We ran GGA-PBEsol on Zr6CN2 in P-31m and found that its unit-cell parameter a is 5.649 Å, its unit cell dimension c is 5.279 Å, its mass per unit volume is 6.684 g/cm³, its mean nearest-neighbour distance is 2.263 Å and its avg. distance from Zr to its 3 NNs is 2.266 Å.
When IrSeF in P3m1 is calculated with HSE06+D3, the unit-cell parameter a is 3.463 Å, the unit cell dimension c is 4.927 Å, the mass per unit volume is 9.419 g/cm³, the mean nearest-neighbour distance is 2.317 Å and the avg. distance from Se to its 3 NNs is 2.358 Å.
When rock-salt strontium monoxide in Fm-3m is calculated with r2SCAN meta-GGA, the unit-cell parameter a is 5.169 Å, the mass per unit volume is 4.982 g/cm³, the mean nearest-neighbour distance is 2.585 Å and the avg. distance from Sr to its 6 NNs is 2.585 Å. In experiments on it, a = 5.14 Å and the density is 5.1 g/cm³ (cubic, 298 K).
We ran r2SCAN+D3(BJ) on InGaSe3 in R3m and found that its unit-cell parameter a is 3.921 Å, its unit cell dimension c is 28.69 Å, its mass per unit volume is 5.498 g/cm³, its mean nearest-neighbour distance is 2.495 Å and its avg. distance from Ga to its 4 NNs is 2.453 Å.
We ran r2SCAN+D3(BJ) on a sheet of SnHgSe2 (two layers, parallel, Se over Sn) and found that its unit-cell parameter a is 4.215 Å, its mean nearest-neighbour distance is 2.673 Å, its thickness between the outermost atoms is 13.01 Å and its center-to-center interlayer distance is 7.964 Å.
We ran r2SCAN+D3(BJ) on a 2D sheet of InGaSSe2 (double layer, interlayer rotation 180°, Se at the Ga top site) and found that its unit-cell parameter a is 3.878 Å, its mean nearest-neighbour distance is 2.429 Å, its thickness between the outermost atoms is 15.73 Å and its center-to-center interlayer distance is 9.472 Å.
When Cr5Sn in Cmmm is calculated with r2SCAN meta-GGA, the unit-cell parameter a is 4.089 Å, the unit-cell parameter b is 9.018 Å, the unit cell dimension c is 4.129 Å, the mass per unit volume is 8.259 g/cm³, the mean nearest-neighbour distance is 2.470 Å and the avg. distance from Sn to its 14 NNs is 2.738 Å.
When D022 VNi3 in I4/mmm is calculated with r2SCAN meta-GGA, the unit-cell parameter a is 3.491 Å, the unit cell dimension c is 7.142 Å, the mass per unit volume is 8.662 g/cm³, the mean nearest-neighbour distance is 2.469 Å and the avg. distance from Ni to its 12 NNs is 2.487 Å. Experimentally, it has a = 3.54, c = 7.22 Å (diffraction).
We ran r2SCAN+rVV10 on a 2D sheet of SnAt2 (bilayer, parallel stacking, At over At) and found that its unit-cell parameter a is 4.523 Å, its mean nearest-neighbour distance is 3.261 Å, its thickness between the outermost atoms is 11.93 Å and its center-to-center interlayer distance is 8.020 Å.
When a 2D sheet of TaSe2 (tantalum(IV) selenide) (bilayer, 180° twist, Se on top of Se) is calculated with r2SCAN+D3(BJ), the unit-cell parameter a is 3.487 Å, the mean nearest-neighbour distance is 2.591 Å, the thickness between the outermost atoms is 10.12 Å and the center-to-center interlayer distance is 6.857 Å.
We ran r2SCAN meta-GGA on BaFeCoP2 in I-4m2 and found that its unit-cell parameter a is 3.740 Å, its unit cell dimension c is 12.59 Å, its mass per unit volume is 5.920 g/cm³, its mean nearest-neighbour distance is 2.414 Å and its avg. distance from Ba to its 20 NNs is 3.543 Å.
When Ru2Si in Pnma is calculated with r2SCAN meta-GGA, the unit-cell parameter a is 5.263 Å, the unit-cell parameter b is 4.007 Å, the unit cell dimension c is 7.389 Å, the mass per unit volume is 9.812 g/cm³, the mean nearest-neighbour distance is 2.444 Å and the avg. distance from Si to its 10 NNs is 2.580 Å. In the lab, Ru2Si (Pnma) shows a density of 9.75 g/cm³ (orthorhombic).
When Zn2PN3 in Cmc21 is calculated with HSE06 hybrid DFT, the unit-cell parameter a is 9.361 Å, the unit-cell parameter b is 5.464 Å, the unit cell dimension c is 4.921 Å, the mass per unit volume is 5.377 g/cm³, the mean nearest-neighbour distance is 1.755 Å and the avg. distance from Zn to its 4 NNs is 2.045 Å. In the lab, it shows a = 9.418, b = 5.44, c = 4.948 Å (powder X-ray diffraction, on the paper's own axes).
When a 2D sheet of Ni3GaTe2 (double layer, interlayer rotation 180°, Te at the Ni top site) is calculated with r2SCAN+D3(BJ), the unit-cell parameter a is 3.930 Å, the mean nearest-neighbour distance is 2.444 Å, the thickness between the outermost atoms is 13.31 Å and the center-to-center interlayer distance is 8.304 Å.
We ran r2SCAN meta-GGA on Ni3Sn in P63/mmc and found that its unit-cell parameter a is 5.250 Å, its unit cell dimension c is 4.210 Å, its mass per unit volume is 9.741 g/cm³, its mean nearest-neighbour distance is 2.541 Å and its avg. distance from Sn to its 12 NNs is 2.629 Å. In experiments on it, a = 5.29 Å (hP8).
We ran r2SCAN meta-GGA on wolframite-type magnesium molybdate in P2/c and found that its unit-cell parameter a is 4.682 Å, its unit-cell parameter b is 5.694 Å, its unit cell dimension c is 4.888 Å, its mass per unit volume is 4.696 g/cm³, its mean nearest-neighbour distance is 1.858 Å and its conventional unit cell angle β is 90.03 °.